Simulation summary

formula; space group; case; theory; remark; result; expt.
1T-HfTe2; P-3m1; -; r2SCAN+rVV10; -; "near-Fermi-level density of states (DOS, window half-width ≈ 0.2 eV) 0.161 states/eV per atom; average Fermi velocity 3.637 10⁵ m/s"; -
PdFeB2; Pmc21; -; GGA-PBEsol; doubtful; near-Fermi-level density of states (DOS, window half-width ≈ 0.2 eV) 0.301 states/eV per atom; -
BiRuLa2O6; R3; at 7.5 GPa; GGA-PBE; -; "near-Fermi-level density of states (DOS, window half-width ≈ 0.2 eV) 0.354 states/eV per atom; spin polarisation of the electronic states near the Fermi level -97.52 %; largest local magnetic moment (spin contribution) 0.764 Bohr magnetons"; -
TiSeTe; P3m1; -; PBE+D3(BJ); -; "near-Fermi-level density of states (DOS, window half-width ≈ 0.2 eV) 0.417 states/eV per atom; average Fermi velocity 3.855 10⁵ m/s; G_Hill 26.62 GPa; E_Hill 65.03 GPa; c11 95.95 GPa; c12 24.48 GPa"; -
Sn2In2Cu; C2/c; -4.5% uniaxial deformation along [010]; LDA (VWN); -; near-Fermi-level density of states (DOS, window half-width ≈ 0.2 eV) 0.404 states/eV per atom; -
CoCuAl2; P4/mmm; at 2.5 GPa; GGA-PBE; -; "near-Fermi-level density of states (DOS, window half-width ≈ 0.2 eV) 0.373 states/eV per atom; average Fermi velocity 5.669 10⁵ m/s; spin polarisation of the electronic states near the Fermi level 2.28 %; largest local magnetic moment (spin contribution) 0.498 Bohr magnetons"; -
ordered W0.8Mo0.2N; Amm2; uniaxial ε_[010] = +2%, ε_⊥ = 0; GGA-PBEsol; -; near-Fermi-level density of states (DOS, window half-width ≈ 0.2 eV) 0.540 states/eV per atom; -
NiPd2PtSi4; Pm; -; LAK; -; near-Fermi-level density of states (DOS, window half-width ≈ 0.2 eV) 0.281 states/eV per atom; -
SnCa2PCl3; P4/mmm; lattice fixed to that of Ca2SnPBr3; GGA-PBEsol; doubtful: the k-mesh, or the interpolation on it, may be too coarse; near-Fermi-level density of states (DOS, window half-width ≈ 0.2 eV) 0.118 states/eV per atom; -
InTi3N4; Pm-3m; -; GGA-PBE; -; "near-Fermi-level density of states (DOS, window half-width ≈ 0.2 eV) 0.481 states/eV per atom; G_Hill 139.1 GPa; E_Hill 349.0 GPa; c12 143.4 GPa; c44 137.7 GPa; Poisson's ratio (Voigt–Reuss–Hill average) 0.255"; -
MnRuCo2Pb2; P-3m1; -; GGA-PBE; -; "near-Fermi-level density of states (DOS, window half-width ≈ 0.2 eV) 0.582 states/eV per atom; spin polarisation of the electronic states near the Fermi level 15.30 %; largest local magnetic moment (spin contribution) 3.469 Bohr magnetons"; -
Ti3TaSi4; Pmmm; -; WC; -; near-Fermi-level density of states (DOS, window half-width ≈ 0.2 eV) 0.579 states/eV per atom; -
GaAgSeTe; -; two-dimensional crystal; GGA-PBE; -; near-Fermi-level density of states (DOS, window half-width ≈ 0.2 eV) 0.819 states/eV per atom; -
epsilon-Ti2N; P42/mnm; -; revPBE; -; near-Fermi-level density of states (DOS, window half-width ≈ 0.2 eV) 0.472 states/eV per atom; -
PtCo3Ge2Si2; Pm; at 3 GPa; GGA-PBEsol; doubtful: the average over energy may be far from the value at the Fermi level itself, and can even change the other way; near-Fermi-level density of states (DOS, window half-width ≈ 0.2 eV) 0.393 states/eV per atom; -
hexagonal FeGe; P6/mmm; shear strain of +2.4% between the [0001] and [1-100] directions; GGA-PBEsol; -; "near-Fermi-level density of states (DOS, window half-width ≈ 0.2 eV) 0.769 states/eV per atom; spin polarisation of the electronic states near the Fermi level -56.45 %; largest local magnetic moment (spin contribution) 1.347 Bohr magnetons; total energy per atom referenced to zero strain 1.901 meV atom⁻¹; τ 1.836 GPa"; unstrained FeGe (P6/mmm): ordered moment 1.7 μB (for Fe, roughly)
Ge2C; I-4m2; -; r2SCAN meta-GGA; doubtful; near-Fermi-level density of states (DOS, window half-width ≈ 0.2 eV) 0.020 states/eV per atom; -
CoFeMn2; Pmm2; +2% uniaxial deformation along [001]; r2SCAN meta-GGA; doubtful; "near-Fermi-level density of states (DOS, window half-width ≈ 0.2 eV) 1.103 states/eV per atom; average Fermi velocity 2.801 10⁵ m/s"; -
CrCdSTe; P3m1; +1% uniaxial strain along [1-100]; GGA-PBE; -; "near-Fermi-level density of states (DOS, window half-width ≈ 0.2 eV) 0.556 states/eV per atom; average Fermi velocity 3.446 10⁵ m/s; spin polarisation of the electronic states near the Fermi level 1.87 %; largest local magnetic moment (spin contribution) 3.005 Bohr magnetons"; -
ordered Sn0.625Ge0.375; P-43m; +2.4% biaxial strain in (001), no Poisson relaxation; GGA-PBE; -; "near-Fermi-level density of states (DOS, window half-width ≈ 0.2 eV) 0.099 states/eV per atom; total energy per atom referenced to zero strain 10.27 meV atom⁻¹; ⟨σ_∥⟩ (tension positive) 1.997 GPa"; -
RbN2; I4/mmm; lattice fixed to that of CsN2; PBEsol+D3(BJ); -; "near-Fermi-level density of states (DOS, window half-width ≈ 0.2 eV) 0.757 states/eV per atom; average Fermi velocity 2.941 10⁵ m/s"; -
SnInAg6; P4/mmm; -3% isotropic strain within the (001) plane; DFT-LDA; -; near-Fermi-level density of states (DOS, window half-width ≈ 0.2 eV) 0.292 states/eV per atom; -
NiSbTe4; P2/m; -0.8% isotropic strain within the (010) plane; DFT-LDA; -; "near-Fermi-level density of states (DOS, window half-width ≈ 0.2 eV) 0.593 states/eV per atom; total energy per atom referenced to zero strain 1.050 meV atom⁻¹; ⟨σ_∥⟩ (tension positive) -0.835 GPa"; -
Mo6NiRh; Pm-3; +2% biaxial strain in the (110) plane, other dimensions held; GGA-PBE; -; "near-Fermi-level density of states (DOS, window half-width ≈ 0.2 eV) 1.323 states/eV per atom; total energy per atom referenced to zero strain 19.31 meV atom⁻¹; ⟨σ_∥⟩ (tension positive) 10.12 GPa"; -
Ti2HfCN2; I4/mmm; -1.5% uniaxial strain along [001]; r2SCAN meta-GGA; -; "near-Fermi-level density of states (DOS, window half-width ≈ 0.2 eV) 0.354 states/eV per atom; total energy per atom referenced to zero strain 4.383 meV atom⁻¹; σ (uniaxial, tension positive) -9.294 GPa"; -
Pb2ZrNbO6; P4/mmm; +1% biaxial strain in the (001) plane; r2SCAN meta-GGA; -; "near-Fermi-level density of states (DOS, window half-width ≈ 0.2 eV) 0.455 states/eV per atom; total energy per atom referenced to zero strain 2.957 meV atom⁻¹; ⟨σ_∥⟩ (tension positive) 3.452 GPa"; -
CaCd2N2; I4/mmm; -; GGA-PBE; -; near-Fermi-level density of states (DOS, window half-width ≈ 0.2 eV) 0.441 states/eV per atom; -
Pt2PdNiSi4; Pm; +2.4% biaxial strain in the (100) plane, other dimensions held; GGA-PBEsol; -; near-Fermi-level density of states (DOS, window half-width ≈ 0.2 eV) 0.329 states/eV per atom; -
V3Sb2; R-3m; -; DFT-LDA; -; near-Fermi-level density of states (DOS, window half-width ≈ 0.2 eV) 0.870 states/eV per atom; -
AlMo6Ti; Pm-3; uniaxial ε_[111] = +3%, ε_⊥ = 0; RPBE; -; "near-Fermi-level density of states (DOS, window half-width ≈ 0.2 eV) 0.774 states/eV per atom; total energy per atom referenced to zero strain 12.81 meV atom⁻¹; σ (uniaxial, tension positive) 8.186 GPa"; -
HfTa2W2C5; Imm2; -; r2SCAN meta-GGA; -; near-Fermi-level density of states (DOS, window half-width ≈ 0.2 eV) 0.385 states/eV per atom; -
NbMo; Cmmm; -1.5% biaxial strain in the (100) plane; TPSS; -; "near-Fermi-level density of states (DOS, window half-width ≈ 0.2 eV) 0.625 states/eV per atom; average Fermi velocity 7.612 10⁵ m/s"; -